Relaxed structures from a DFT study of Fe on Ti's site in TiO2 (P42/mnm)

They can include metastable forms and reference structures, such as a clean host or a free molecule. Learned potentials proposed many of the starting structures, and made any amorphous part.

A periodic cell (1 Fe, 52 O and 25 Ti atoms, charge +2, net moment 4 μB), relaxed in DD-RSH-CAM with forces of up to 0.22 eV/Å left:
78
Lattice="9.1927 0 -2.9531 0 4.5963 -8.8593 4.5963 9.1927 0" pbc="T T T"
Ti 6.887 6.891 -10.354
O 10.099 8.249 -10.352
O 8.27 5.51 -10.29
O 8.335 10.048 -10.322
O 10.102 12.895 -10.341
Ti 11.376 11.418 -10.226
Ti 4.67 4.634 -8.856
O 1.431 5.992 -8.865
O 10.613 5.989 -8.882
O 3.205 7.803 -8.867
Ti 9.184 9.035 -8.867
Ti 4.573 9.218 -8.874
O 6.015 10.616 -8.855
O 7.791 12.374 -8.858
O 12.373 12.379 -8.865
Ti 9.085 4.743 -8.764
O 5.982 6.016 -8.846
O 7.783 7.778 -8.849
O 10.601 10.576 -8.821
O 5.49 3.716 -7.387
O 3.681 5.5 -7.414
O 8.286 5.497 -7.352
O 5.48 8.323 -7.381
O 10.097 8.255 -7.381
O 8.34 10.032 -7.382
O 3.697 10.118 -7.396
O 12.911 10.104 -7.39
Ti 7.08 11.364 -7.425
Ti 11.513 11.509 -7.365
O 5.524 12.863 -7.38
Ti 2.44 6.966 -7.309
Ti 6.809 6.955 -7.334
O 3.202 3.182 -5.936
O 7.776 3.194 -5.902
Ti 4.571 4.546 -5.89
O 5.996 6.025 -5.902
O 10.597 5.963 -5.92
O 3.207 7.804 -5.887
O 7.784 7.777 -5.899
Ti 9.276 9.193 -5.859
Ti 4.631 9.282 -5.895
O 6.012 10.608 -5.934
O 10.596 10.595 -5.916
Ti 9.16 4.482 -5.835
Ti 2.202 2.342 -4.464
Ti 11.409 6.779 -4.509
Ti 6.928 6.894 -4.463
O 12.863 10.108 -4.493
Ti 6.907 2.231 -4.392
O 0.871 3.704 -4.431
O 5.481 3.726 -4.44
O 10.095 3.663 -4.428
O 3.712 5.489 -4.445
O 8.308 5.472 -4.425
Ti 2.317 6.864 -4.422
O 5.485 8.326 -4.437
O 10.119 8.281 -4.405
O 8.331 10.054 -4.444
Fe 9.136 0.086 -2.988
O 1.438 1.432 -2.976
O 3.201 3.213 -3.001
O 7.772 3.174 -2.951
Ti 4.705 4.652 -2.974
O 6.013 6.008 -2.954
O 3.178 7.759 -2.958
O 7.797 7.783 -2.956
Ti 4.598 9.152 -2.975
Ti 9.113 9.179 -2.962
O 6.001 1.411 -2.945
Ti 9.155 4.644 -2.89
O 10.594 5.99 -2.949
O 12.39 7.782 -2.945
Ti 2.411 2.394 -1.601
O 3.686 0.897 -1.471
O 5.472 3.725 -1.48
O 3.703 5.524 -1.459
O 5.501 8.3 -1.519
Ti 6.831 6.978 -1.448

A periodic cell (1 Fe, 52 O and 25 Ti atoms, charge +4, net moment 4 μB), relaxed in DD-RSH-CAM with forces of up to 0.14 eV/Å left:
78
Lattice="9.1927 0 -2.9531 0 4.5963 -8.8593 4.5963 9.1927 0" pbc="T T T"
Ti 6.695 6.942 -10.454
O 8.341 5.452 -10.376
O 10.11 12.89 -10.365
O 10.093 8.271 -10.335
O 8.302 10.048 -10.32
Ti 11.433 11.412 -10.241
Ti 4.688 4.596 -8.919
Ti 9.192 4.645 -8.891
O 1.445 6.026 -8.875
O 6.027 5.992 -8.886
O 10.627 6.026 -8.869
O 3.21 7.819 -8.859
O 7.809 7.796 -8.871
Ti 9.293 9.244 -8.86
O 7.817 12.35 -8.868
O 12.363 12.37 -8.856
Ti 4.592 9.155 -8.77
O 6.027 10.603 -8.844
O 10.603 10.591 -8.817
Fe 4.645 13.76 -8.838
O 0.899 3.722 -7.396
O 5.483 3.727 -7.381
O 3.684 5.509 -7.43
O 8.291 5.493 -7.404
Ti 11.486 6.926 -7.386
O 5.509 8.293 -7.393
O 10.071 8.289 -7.397
O 3.703 10.116 -7.373
O 8.31 10.061 -7.392
O 12.934 10.094 -7.357
Ti 6.97 11.451 -7.434
Ti 6.805 6.787 -7.275
Ti 2.371 7.027 -7.297
Ti 11.508 11.583 -7.329
Ti 4.429 4.621 -6.005
O 3.205 3.204 -5.911
O 7.785 3.186 -5.879
Ti 9.185 4.558 -5.927
O 5.988 5.969 -5.869
O 10.573 5.978 -5.937
O 7.771 7.746 -5.903
O 3.209 7.823 -5.881
Ti 9.2 9.21 -5.909
O 6.012 10.621 -5.92
O 10.617 10.585 -5.9
Ti 4.633 9.298 -5.825
Ti 11.314 6.818 -4.489
O 8.301 10.056 -4.453
Ti 7.022 2.139 -4.427
Ti 2.224 2.3 -4.435
O 0.883 3.699 -4.432
O 5.505 3.687 -4.429
O 10.097 3.685 -4.428
O 3.702 5.51 -4.433
O 8.309 5.472 -4.424
Ti 6.948 6.902 -4.425
O 5.5 8.31 -4.412
O 10.089 8.279 -4.416
O 12.947 10.046 -4.383
O 5.971 1.409 -2.992
O 3.241 3.229 -3.005
O 7.758 3.161 -2.964
Ti 9.165 4.576 -2.978
O 5.996 5.991 -2.954
O 12.364 7.765 -2.96
Ti 9.087 9.165 -2.98
O 1.458 1.433 -2.949
Ti 4.533 4.814 -2.894
O 10.579 5.981 -2.936
O 3.174 7.767 -2.937
O 7.784 7.776 -2.946
Ti 4.62 9.09 -2.935
Ti 2.423 2.407 -1.599
O 3.711 0.901 -1.475
O 5.488 3.726 -1.457
O 3.688 5.536 -1.443
Ti 6.923 6.844 -1.429
O 5.505 8.289 -1.437

A periodic cell (52 O and 26 Ti atoms), relaxed in DD-RSH-CAM with forces of up to 0.17 eV/Å left:
78
Lattice="9.1927 0 -2.9531 0 4.5963 -8.8593 4.5963 9.1927 0" pbc="T T T"
O 8.307 5.488 -10.328
Ti 6.921 6.902 -10.35
O 10.088 8.298 -10.33
O 8.305 10.083 -10.341
Ti 11.501 11.517 -10.333
O 10.088 12.895 -10.334
Ti 0.098 4.602 -8.858
Ti 4.633 4.62 -8.86
Ti 9.195 4.618 -8.887
O 1.413 5.993 -8.857
O 6.003 5.996 -8.855
O 10.604 5.995 -8.855
O 3.196 7.779 -8.857
O 7.793 7.779 -8.861
Ti 9.229 9.127 -8.858
Ti 4.605 9.2 -8.863
O 6.011 10.593 -8.859
O 10.608 10.594 -8.859
O 7.785 12.369 -8.857
O 12.379 12.376 -8.86
O 0.886 3.711 -7.379
O 5.489 3.696 -7.38
O 3.713 5.48 -7.383
O 8.302 5.483 -7.38
Ti 2.354 6.895 -7.367
Ti 6.88 6.898 -7.368
O 5.492 8.299 -7.382
O 10.085 8.294 -7.392
O 3.715 10.081 -7.385
O 8.303 10.081 -7.377
O 12.903 10.076 -7.384
Ti 6.953 11.442 -7.395
Ti 11.478 11.471 -7.399
O 3.192 3.183 -5.907
O 7.789 3.185 -5.909
Ti 4.595 4.561 -5.894
Ti 9.136 4.59 -5.906
O 6.01 6 -5.905
O 10.606 6.003 -5.912
O 3.195 7.778 -5.915
O 7.782 7.776 -5.902
Ti 4.586 9.207 -5.91
Ti 9.203 9.214 -5.877
O 6.004 10.595 -5.9
O 10.602 10.591 -5.906
Ti 2.238 2.335 -4.431
Ti 6.928 2.266 -4.415
O 0.893 3.696 -4.431
O 5.489 3.704 -4.428
O 10.085 3.706 -4.426
O 3.712 5.477 -4.43
O 8.311 5.476 -4.428
Ti 2.286 6.848 -4.4
Ti 6.869 6.931 -4.438
Ti 11.524 6.908 -4.418
O 5.491 8.295 -4.428
O 10.088 8.299 -4.432
O 8.316 10.066 -4.43
O 12.9 10.084 -4.437
O 1.409 1.405 -2.953
O 6.012 1.404 -2.954
O 7.785 3.174 -2.953
Ti 4.643 4.608 -2.953
Ti 9.242 4.623 -2.973
O 6.004 5.995 -2.951
O 10.601 5.994 -2.952
O 3.193 7.778 -2.951
O 7.789 7.779 -2.953
O 12.38 7.773 -2.955
Ti 9.184 9.193 -2.956
O 3.186 3.178 -2.949
Ti 4.6 9.189 -2.936
O 3.714 0.885 -1.474
Ti 2.321 2.318 -1.496
O 5.493 3.701 -1.477
O 3.715 5.484 -1.471
Ti 6.964 6.846 -1.468
O 5.486 8.309 -1.478

A periodic cell (1 Fe, 52 O and 25 Ti atoms, charge +4, net moment 2 μB), relaxed in HSE06 with forces of up to 0.12 eV/Å left:
78
Lattice="9.1927 0 -2.9531 0 4.5963 -8.8593 4.5963 9.1927 0" pbc="T T T"
Fe 13.557 13.611 -11.697
O 8.294 5.54 -10.321
Ti 6.745 7.041 -10.329
O 10.1 8.208 -10.341
O 8.335 10.02 -10.327
O 10.071 12.887 -10.33
Ti 11.435 11.424 -10.22
Ti 4.618 4.657 -8.888
O 6.009 5.992 -8.868
O 10.611 6.018 -8.873
O 3.079 7.684 -8.868
O 7.797 7.761 -8.868
Ti 4.588 9.307 -8.885
O 5.973 10.638 -8.898
O 7.829 12.349 -8.863
O 12.353 12.407 -8.871
Ti 9.183 9.088 -8.766
O 10.596 10.582 -8.825
Ti 9.382 4.58 -8.724
O 5.492 3.734 -7.362
O 3.672 5.499 -7.394
O 8.308 5.469 -7.354
Ti 6.924 6.83 -7.365
O 5.478 8.293 -7.432
O 10.095 8.284 -7.352
O 8.305 10.044 -7.396
O 3.693 10.071 -7.389
O 12.901 10.133 -7.429
Ti 6.881 11.605 -7.429
Ti 11.467 11.598 -7.38
O 0.881 3.675 -7.321
Ti 11.485 6.928 -7.232
Ti 2.475 7.038 -7.19
Ti 4.743 9.216 -6.024
O 3.2 3.208 -5.93
O 7.779 3.182 -5.874
Ti 4.543 4.61 -5.942
O 5.998 6.02 -5.899
O 10.596 6.005 -5.889
O 7.773 7.781 -5.897
Ti 9.175 9.285 -5.901
O 6.034 10.586 -5.936
O 10.576 10.614 -5.886
Ti 9.069 4.576 -5.835
O 3.239 7.836 -5.837
Ti 2.316 2.235 -4.474
Ti 6.931 6.916 -4.465
Ti 6.703 2.388 -4.393
O 10.074 3.632 -4.416
O 0.918 3.7 -4.393
O 5.459 3.765 -4.411
O 3.687 5.538 -4.433
O 8.292 5.468 -4.402
Ti 11.34 6.864 -4.367
O 5.493 8.327 -4.441
O 10.068 8.286 -4.419
O 8.299 10.09 -4.426
O 12.837 10.111 -4.425
Ti 4.541 9.28 -3.182
O 1.394 1.437 -3.015
O 3.211 3.209 -2.997
Ti 4.595 4.799 -2.975
O 5.994 1.407 -2.939
O 7.779 3.16 -2.94
Ti 9.27 4.445 -2.936
O 10.575 5.964 -2.927
O 5.958 6.084 -2.896
O 3.216 7.831 -2.893
O 7.784 7.789 -2.931
O 12.341 7.756 -2.944
Ti 9.195 9.126 -2.934
Ti 2.425 2.403 -1.637
O 3.729 0.909 -1.485
O 5.448 3.744 -1.483
O 3.65 5.48 -1.465
Ti 7.119 6.728 -1.471
O 5.68 8.666 -1.315
O 1.425 0.548 -0.589

A periodic cell (1 Fe, 52 O and 25 Ti atoms, charge +3, net moment 5 μB), relaxed in HSE06 with forces of up to 0.26 eV/Å left:
78
Lattice="9.1927 0 -2.9531 0 4.5963 -8.8593 4.5963 9.1927 0" pbc="T T T"
O 8.306 5.538 -10.309
Ti 6.891 6.958 -10.333
O 10.099 8.204 -10.332
O 8.347 10.028 -10.323
Ti 11.452 11.467 -10.251
O 10.073 12.892 -10.33
Ti 4.647 4.685 -8.88
O 10.628 5.978 -8.883
O 3.068 7.665 -8.87
Ti 4.613 9.299 -8.907
O 5.996 10.612 -8.885
O 7.837 12.342 -8.856
O 12.373 12.397 -8.885
Ti 9.199 4.75 -8.765
O 5.996 6.007 -8.845
O 7.797 7.783 -8.843
Ti 9.288 9.023 -8.805
O 10.59 10.581 -8.841
O 5.493 3.74 -7.385
O 3.683 5.496 -7.389
O 8.289 5.514 -7.351
O 5.475 8.298 -7.397
O 10.118 8.252 -7.363
O 8.318 10.03 -7.392
O 3.69 10.056 -7.389
O 12.877 10.136 -7.422
Ti 7.083 11.424 -7.425
Ti 11.418 11.591 -7.395
Ti 6.857 6.923 -7.341
O 5.485 12.832 -7.346
Ti 11.514 6.86 -7.217
Ti 2.486 7.012 -7.197
Ti 4.694 9.25 -5.984
O 3.21 3.194 -5.95
O 7.761 3.214 -5.918
Ti 4.565 4.604 -5.891
O 5.987 6.028 -5.887
O 10.602 5.985 -5.881
O 7.764 7.791 -5.886
O 6.005 10.609 -5.948
O 10.558 10.622 -5.925
Ti 9.066 4.565 -5.84
O 3.242 7.816 -5.84
Ti 9.196 9.246 -5.829
Ti 2.188 2.358 -4.481
O 12.806 10.118 -4.51
Ti 6.832 2.269 -4.405
O 10.062 3.631 -4.427
O 0.88 3.726 -4.444
O 5.482 3.734 -4.424
O 3.708 5.495 -4.421
O 8.306 5.46 -4.397
Ti 11.411 6.845 -4.359
Ti 6.834 7 -4.434
O 5.482 8.344 -4.413
O 10.084 8.283 -4.419
O 8.306 10.078 -4.436
Ti 4.451 9.357 -3.08
O 1.396 1.448 -3.025
O 3.2 3.206 -3.002
Ti 9.244 4.508 -2.981
Ti 4.693 4.674 -2.966
O 6.001 1.406 -2.942
O 7.769 3.187 -2.945
O 10.58 5.953 -2.937
O 5.979 6.058 -2.892
O 12.344 7.727 -2.939
O 3.238 7.777 -2.911
O 7.777 7.792 -2.919
Ti 9.181 9.175 -2.943
Fe 13.433 9.182 -2.919
Ti 2.417 2.384 -1.638
O 3.724 0.916 -1.495
O 5.476 3.708 -1.469
O 3.674 5.458 -1.465
Ti 7.131 6.725 -1.464
O 5.676 8.704 -1.262
O 1.426 0.563 -0.52

A periodic cell (1 Fe, 52 O and 25 Ti atoms, charge +2, net moment 4 μB), relaxed in HSE06 with forces of up to 0.11 eV/Å left:
78
Lattice="9.1927 0 -2.9531 0 4.5963 -8.8593 4.5963 9.1927 0" pbc="T T T"
O 8.276 5.536 -10.259
Ti 6.9 6.944 -10.337
O 10.097 8.235 -10.341
O 8.337 10.054 -10.315
Ti 11.478 11.502 -10.296
O 10.081 12.909 -10.326
Ti 4.647 4.656 -8.869
O 1.423 5.894 -8.86
O 3.193 7.785 -8.858
Ti 4.575 9.247 -8.887
O 6.01 10.605 -8.858
O 10.608 10.591 -8.85
O 7.783 12.385 -8.859
O 12.396 12.396 -8.871
Ti 9.123 4.746 -8.77
O 5.984 6.017 -8.835
O 10.616 5.977 -8.847
O 7.797 7.797 -8.835
Ti 9.28 9.047 -8.834
O 5.486 3.715 -7.38
O 3.675 5.49 -7.395
O 5.489 8.315 -7.38
O 10.114 8.27 -7.365
O 3.703 10.086 -7.385
O 8.332 10.057 -7.388
O 12.891 10.113 -7.404
Ti 7.05 11.389 -7.417
Ti 11.428 11.54 -7.395
O 0.911 3.667 -7.338
O 8.289 5.51 -7.333
Ti 6.845 6.938 -7.349
Ti 2.434 6.966 -7.29
O 3.192 3.191 -5.913
O 7.777 3.207 -5.907
Ti 4.584 4.59 -5.881
O 5.99 6.02 -5.895
O 10.612 5.992 -5.887
O 3.215 7.797 -5.884
O 7.782 7.792 -5.891
Ti 4.637 9.225 -5.947
O 6.003 10.606 -5.923
O 10.589 10.604 -5.916
Ti 9.131 4.543 -5.842
Ti 9.22 9.224 -5.84
Ti 2.203 2.359 -4.472
O 12.875 10.124 -4.476
Ti 6.897 2.28 -4.403
O 0.882 3.703 -4.403
O 5.485 3.719 -4.438
O 10.084 3.662 -4.404
O 3.718 5.492 -4.422
O 8.314 5.473 -4.404
Ti 11.501 6.899 -4.406
Ti 6.865 6.977 -4.437
O 5.49 8.322 -4.438
O 10.089 8.302 -4.411
O 8.312 10.078 -4.43
Ti 2.291 6.829 -4.348
O 3.201 3.201 -2.979
Ti 4.688 4.646 -2.959
Ti 9.237 4.622 -2.968
Ti 9.179 9.204 -2.957
Ti 4.521 9.308 -3.041
Fe 9.008 0.032 -2.934
O 1.415 1.395 -2.945
O 6 1.412 -2.938
O 7.778 3.185 -2.945
O 6.008 6.009 -2.936
O 10.597 5.984 -2.939
O 3.219 7.784 -2.92
O 7.793 7.789 -2.937
O 12.382 7.759 -2.946
Ti 2.407 2.38 -1.575
O 3.683 0.902 -1.455
O 5.486 3.716 -1.469
O 3.702 5.487 -1.475
Ti 7.049 6.788 -1.466
O 5.515 8.261 -1.501

A periodic cell (1 Fe, 52 O and 25 Ti atoms, charge +4, net moment 4 μB), relaxed in DD-RSH-CAM with forces of up to 0.11 eV/Å left:
78
Lattice="9.1927 0 -2.9531 0 4.5963 -8.8593 4.5963 9.1927 0" pbc="T T T"
Ti 6.737 7.069 -10.321
O 10.102 8.2 -10.327
O 8.35 10.003 -10.318
Ti 11.419 11.429 -10.268
O 10.07 12.886 -10.335
O 8.215 5.571 -10.21
Ti 4.627 4.682 -8.879
O 5.994 6.018 -8.857
O 10.595 5.959 -8.934
O 3.092 7.694 -8.868
O 7.786 7.785 -8.854
Ti 4.571 9.336 -8.881
O 5.986 10.649 -8.905
O 7.831 12.343 -8.869
O 12.38 12.414 -8.905
Ti 9.255 9.015 -8.811
O 10.593 10.583 -8.824
Ti 9.283 4.617 -8.643
O 0.851 3.693 -7.374
O 5.496 3.746 -7.39
O 3.679 5.488 -7.408
O 5.482 8.31 -7.418
O 10.102 8.254 -7.358
O 8.314 10.031 -7.4
O 3.69 10.056 -7.381
O 12.881 10.14 -7.438
Ti 7.067 11.403 -7.437
Ti 11.42 11.6 -7.404
O 8.303 5.485 -7.33
Ti 6.888 6.879 -7.342
Ti 11.514 6.883 -7.227
Ti 2.486 6.997 -7.204
O 3.202 3.192 -5.962
Ti 4.731 9.207 -5.996
O 6.015 10.609 -5.954
O 7.764 3.188 -5.902
Ti 4.576 4.563 -5.901
O 5.989 6.038 -5.896
O 10.595 5.984 -5.898
O 7.764 7.785 -5.888
Ti 9.229 9.228 -5.856
O 10.559 10.625 -5.927
Ti 9.072 4.555 -5.8
O 3.239 7.8 -5.847
Ti 2.3 2.245 -4.478
O 12.798 10.082 -4.512
Ti 6.841 2.265 -4.411
O 10.073 3.623 -4.415
O 0.903 3.699 -4.39
O 5.479 3.748 -4.424
O 8.298 5.439 -4.382
O 3.701 5.501 -4.443
Ti 11.384 6.822 -4.377
Ti 6.856 6.981 -4.445
O 10.081 8.292 -4.43
O 5.481 8.355 -4.414
O 8.306 10.078 -4.442
Ti 4.454 9.383 -3.126
O 1.413 1.446 -3.025
O 3.223 3.204 -3.019
Ti 9.247 4.473 -2.964
Ti 4.645 4.734 -3.002
O 6.019 1.398 -2.927
O 7.779 3.151 -2.922
O 10.562 5.936 -2.931
O 5.976 6.076 -2.894
O 12.3 7.674 -2.939
O 3.222 7.777 -2.931
O 7.797 7.774 -2.935
Ti 9.199 9.152 -2.93
Fe 13.333 9.168 -2.92
Ti 2.458 2.406 -1.634
O 3.748 0.916 -1.505
O 5.438 3.756 -1.476
O 3.656 5.471 -1.475
Ti 7.158 6.712 -1.484
O 5.78 8.877 -1.134
O 1.38 0.799 -0.51

A periodic cell (1 Fe, 52 O and 25 Ti atoms, charge +3, net moment 3 μB), relaxed in DD-RSH-CAM with forces of up to 0.14 eV/Å left:
78
Lattice="9.1927 0 -2.9531 0 4.5963 -8.8593 4.5963 9.1927 0" pbc="T T T"
Ti 6.882 6.954 -10.322
O 10.101 8.198 -10.325
O 8.356 10.006 -10.324
Ti 11.44 11.435 -10.261
O 10.067 12.892 -10.327
O 8.269 5.57 -10.233
Ti 4.653 4.678 -8.875
O 10.636 5.992 -8.869
O 3.077 7.674 -8.869
Ti 4.603 9.284 -8.904
O 6.004 10.612 -8.89
O 7.827 12.339 -8.87
O 12.36 12.378 -8.888
O 5.98 6.026 -8.832
O 7.781 7.795 -8.826
Ti 9.277 9.011 -8.801
O 10.588 10.569 -8.831
Ti 9.193 4.764 -8.749
O 0.865 3.688 -7.385
O 5.489 3.743 -7.383
O 3.676 5.492 -7.394
O 5.475 8.307 -7.391
O 10.112 8.256 -7.352
O 8.319 10.039 -7.391
O 3.692 10.052 -7.39
O 12.885 10.132 -7.42
Ti 7.075 11.408 -7.436
Ti 11.424 11.587 -7.405
O 8.287 5.51 -7.337
Ti 6.854 6.923 -7.336
Ti 2.493 7.016 -7.196
O 3.2 3.2 -5.958
Ti 4.702 9.246 -5.972
O 6.006 10.619 -5.955
O 7.764 3.2 -5.914
Ti 4.569 4.588 -5.89
O 5.986 6.037 -5.882
O 10.607 5.98 -5.893
O 7.759 7.792 -5.877
O 10.564 10.625 -5.919
Ti 9.088 4.541 -5.849
O 3.248 7.817 -5.842
Ti 9.208 9.252 -5.831
Ti 2.207 2.356 -4.489
O 12.811 10.112 -4.498
Ti 6.842 2.273 -4.408
O 10.072 3.623 -4.429
O 0.875 3.728 -4.442
O 5.481 3.738 -4.428
O 8.313 5.444 -4.401
O 3.718 5.497 -4.418
Ti 11.401 6.833 -4.371
Ti 6.856 6.981 -4.437
O 10.076 8.284 -4.422
O 5.484 8.354 -4.409
O 8.306 10.076 -4.432
Ti 2.324 6.858 -4.279
Ti 4.456 9.35 -3.085
O 1.404 1.465 -3.038
O 3.209 3.207 -3.018
Ti 9.243 4.499 -2.985
Ti 4.688 4.679 -2.964
O 6.023 1.392 -2.938
O 7.77 3.178 -2.942
O 10.565 5.932 -2.941
O 5.99 6.054 -2.894
O 12.304 7.678 -2.936
O 3.233 7.778 -2.909
O 7.786 7.777 -2.92
Ti 9.186 9.17 -2.938
Fe 13.33 9.194 -2.882
Ti 2.432 2.385 -1.651
O 3.745 0.923 -1.5
O 5.47 3.714 -1.467
O 3.676 5.456 -1.465
Ti 7.147 6.698 -1.471
O 5.698 8.796 -1.268
O 1.474 0.645 -0.591

A periodic cell (1 Fe, 52 O and 25 Ti atoms, charge +2, net moment 4 μB), relaxed in DD-RSH-CAM with forces of up to 0.18 eV/Å left:
78
Lattice="9.1927 0 -2.9531 0 4.5963 -8.8593 4.5963 9.1927 0" pbc="T T T"
O 8.273 5.514 -10.309
Ti 6.755 7.047 -10.348
O 10.091 8.269 -10.336
O 8.314 10.066 -10.311
Ti 11.45 11.53 -10.311
O 10.067 12.913 -10.325
O 5.998 6.014 -8.858
O 10.582 5.978 -8.888
O 7.795 7.781 -8.863
Ti 9.208 9.098 -8.869
O 7.783 12.379 -8.851
O 12.411 12.431 -8.904
Ti 4.626 4.649 -8.849
O 1.376 5.965 -8.843
O 3.187 7.795 -8.85
Ti 4.558 9.273 -8.825
O 6.003 10.619 -8.847
O 10.62 10.605 -8.834
Ti 9.219 4.632 -8.641
O 0.928 3.676 -7.357
O 5.492 3.723 -7.385
O 3.679 5.502 -7.401
Ti 6.84 6.938 -7.364
O 5.491 8.313 -7.387
O 10.092 8.273 -7.375
O 8.332 10.048 -7.383
O 3.703 10.087 -7.369
O 12.919 10.11 -7.398
Ti 7.063 11.372 -7.418
Ti 11.483 11.461 -7.387
O 8.312 5.487 -7.326
Ti 11.48 6.876 -7.298
Ti 2.433 6.954 -7.284
O 3.206 3.181 -5.926
O 7.784 3.196 -5.891
Ti 4.629 4.534 -5.893
O 6.004 6.021 -5.909
O 10.602 5.993 -5.878
O 3.201 7.789 -5.872
O 7.79 7.786 -5.903
Ti 4.627 9.248 -5.89
Ti 9.266 9.171 -5.869
O 6.016 10.607 -5.918
O 10.601 10.601 -5.926
Ti 9.134 4.538 -5.791
Ti 2.313 2.265 -4.465
Ti 6.901 6.93 -4.461
O 12.882 10.104 -4.497
Ti 6.947 2.251 -4.397
O 0.902 3.7 -4.388
O 5.48 3.727 -4.431
O 10.087 3.669 -4.392
O 3.705 5.492 -4.435
O 8.302 5.476 -4.402
Ti 11.489 6.868 -4.421
O 5.502 8.316 -4.44
O 10.084 8.312 -4.412
O 8.312 10.085 -4.437
O 1.437 1.424 -2.965
O 3.205 3.209 -2.972
Ti 4.634 4.709 -2.996
O 6.009 6.009 -2.957
O 7.799 7.788 -2.955
Fe 13.692 9.087 -3.046
Ti 4.657 9.228 -2.959
O 5.999 1.416 -2.935
O 7.774 3.171 -2.935
Ti 9.209 4.652 -2.898
O 10.578 5.99 -2.935
O 3.177 7.772 -2.947
O 12.34 7.75 -2.926
Ti 9.163 9.195 -2.939
Ti 2.4 2.416 -1.563
O 3.682 0.911 -1.458
O 5.461 3.744 -1.469
O 3.699 5.507 -1.466
Ti 6.887 6.939 -1.476
O 5.518 8.289 -1.548
